Simulation summary

Q: What does DFT (PBEsol) give for AlB2-type MnB2?
A: The mean density of states in a window of roughly ±0.4 eV centred on EF is 0.266 states/eV per atom and the maximum atom-resolved spin moment is 2.139 μB.
As measured, it has an ordered moment of 2.6 μB (powder, for Mn, neutron diffraction).

Task: estimate the PET-MAD-S 1.6 (machine-learned potential) result for BaSrPtSi (R3m).
Answer: formation energy -0.81 eV atom⁻¹

Q: What does DFT (PBEsol) give for rhombohedral Sn4SbP2 (No. 166)?
A: The lowest optical phonon frequency at Γ (imaginary shown as negative) is 57.05 1/cm.

Task: estimate the HSEsol result for the (110) surface of Mo4Rh5Zn (P4/mmm) (3.9 Å film).
Answer: mean density of states in a window of roughly ±0.2 eV centred on EF 0.749 states/eV per atom

Task: estimate the DFT (PBEsol) result for a neutral Ti vacancy in a sheet of ZrTi2SnSe8 (24-atom cell) (remark: doubtful: this method may have relaxed the cell to another structure than the given one).
Answer: mean density of states in a window of roughly ±0.4 eV centred on EF 0.393 states/eV per atom

Q: What does PBEsol+DMFT give for hexagonal RuCo3 (No. 187)?
A: The theoretical energy band gap is 0.00 eV.

Task: estimate the PET-OMat-S (machine-learned potential) result for tetragonal Sr4Mg5La (No. 123) (remark: without LO-TO splitting).
Answer: highest-frequency Γ mode without LO–TO splitting 172 1/cm

Task: estimate the hybrid DFT (HSE06) result for Sb incorporated on the Se sublattice (Sb_{Se}) in monoclinic CaSeO3 (No. 14) (1/8 substitution) (remark: doubtful: two programs disagree under PBEsol).
Answer: substitution energy E_sub 0.65 eV

Q: What does hybrid DFT (HSE06) give for monoclinic InGaAlSb3 (No. 6)?
A: The theoretical maximum bandgap in the neighbourhood of the Fermi energy is 0.817 eV and the theoretical energy separation between the highest filled and lowest empty states is 0.817 eV.

Q: What does hybrid DFT (HSE06) give for rhombohedral KRhSe2 (No. 166)?
A: The theoretical energy band gap is 1.82 eV.

Q: What does hybrid DFT (HSE06) give for the (10-11) facet of rhombohedral Rh2Ni3 (No. 166) (d_slab = 6.7 Å)?
A: The theoretical energy band gap is 0.00 eV.

Task: estimate the LAK result for a neutral S-on-Pb antisite defect (S_{Pb}) (site 2 of 2) in monoclinic Mg2Pb3S5 (No. 12) (relative to the pure elements, supercell of 40 atoms) (remark: doubtful: it includes the strain energy of another functional's geometry).
Answer: formation energy E_f 2.17 eV

Q: What does DFT (LDA) give for Ir incorporated on the Ta sublattice (Ir_{Ta}) in D022 TaAl3 (1/9 substitution) (remark: doubtful: it includes the strain energy of another functional's geometry)?
A: The substitution energy E_sub is 0.09 eV.

Q: What does DFT (LDA) give for a neutral O-site vacancy (V_{O}) in cubic CaLu2O4 (No. 227) (relative to the pure elements, supercell of 28 atoms) (remark: doubtful: it includes the strain energy of another functional's geometry)?
A: The formation energy E_f is 7.10 eV.

Q: What does HSEsol+SOC give for the (001) facet of cubic PdHg (No. 198) (d_slab = 7.8 Å) (remark: doubtful: it includes the strain energy of another functional's geometry)?
A: The surface energy is 0.93 J m-2.

Q: What does vdW-DF-cx give for perovskite NaOsO3 (remark: doubtful: it includes the strain energy of another functional's geometry)?
A: The formation energy is -1.42 eV atom⁻¹.

Task: estimate the HISS result for the (100) facet of tetragonal Fe3Al4 (No. 139) (d_slab = 4.5 Å).
Answer: theoretical energy band gap 0.00 eV

Task: estimate the hybrid DFT (HSE06) result for B substituting for C (site 1 of 2) in Ti8C4N3O (R-3m) (1 in 8).
Answer: substitution energy E_sub 1.13 eV

Q: What does DFT (PBEsol) give for the (100) facet of tetragonal NbWMo3 (No. 107) (d_slab = 11.1 Å)?
A: The theoretical energy band gap is 0.00 eV.

Task: estimate the hybrid DFT (HSE06) result for a (001) surface slab of GeO2 (approximately 10 Å thick).
Answer: EA 5.03 eV

Task: estimate the DFT (r2SCAN) result for the (110) facet of tetragonal V5RhPt4 (No. 123) (d_slab = 5.7 Å).
Answer: work function Φ 4.75 eV

Q: What does r2SCAN+SOC give for tetragonal La5Al2Sn (No. 140)?
A: The mean density of states in a window of roughly ±0.4 eV centred on EF is 1.001 states/eV per atom.

Q: What does DFT (r2SCAN) give for the (010) facet of monoclinic BaZnIn (No. 12) (d_slab = 7.5 Å) (remark: doubtful: it includes the strain energy of another functional's geometry)?
A: The surface energy is 0.60 J m-2.

Q: What does r2SCAN+D3(BJ)-ATM give for P incorporated on the O sublattice (P_{O}) (site 2 of 3) in monoclinic SrSnO3 (No. 11) (1/18 substitution)?
A: The total magnetization of the cell is 1 μB and the maximum atom-resolved spin moment is 0.493 μB.

Task: estimate the DFT (r2SCAN) result for the (101) facet of tetragonal Mg5PdAg4 (No. 123) (d_slab = 12.7 Å).
Answer: surface energy 1.17 J m-2

Task: estimate the rVV10 result for Pt4Se5STe2 (P1).
Answer: formation energy -0.35 eV atom⁻¹

Q: What does hybrid DFT (HSE06) give for Lu incorporated on the La sublattice (Lu_{La}) (next to 1 Sn and 5 Te) in tetragonal La5SnTe4 (No. 87) (1/15 substitution)?
A: The substitution energy E_sub is 1.00 eV.

Task: estimate the hybrid DFT (HSE06) result for the (001) facet of perovskite YVO3 (No. 62) (d_slab = 5.2 Å).
Answer: net spin moment 0.40 μB per atom

Q: What does hybrid DFT (HSE06) give for a (001) film of Sr2SbBr (about 10 Å thick ({100} on the underlying cubic axes), with P for the outermost Sb)?
A: The IP is 3.76 eV.

Q: What does rev-vdW-DF2 give for Bi incorporated on the Sn sublattice (Bi_{Sn}) in cubic Au4Sn3 (No. 220) (1/12 substitution) (remark: doubtful: it includes the strain energy of another functional's geometry)?
A: The substitution energy E_sub is 0.17 eV.

Q: What does PET-MAD-S 1.6 (machine-learned potential) give for the (11-20) facet of rhombohedral ordered SnS0.2Te0.8 (No. 166) (d_slab = 4.4 Å)?
A: The surface energy is 0.17 J m-2.

Task: estimate the MACE-MPA-0+D3(BJ) (machine-learned potential) result for the neutral Li interstitial (Li_{i}) in rhombohedral Y3AlO6 (No. 148) (relative to the pure elements, supercell of 40 atoms).
Answer: formation energy E_f -0.60 eV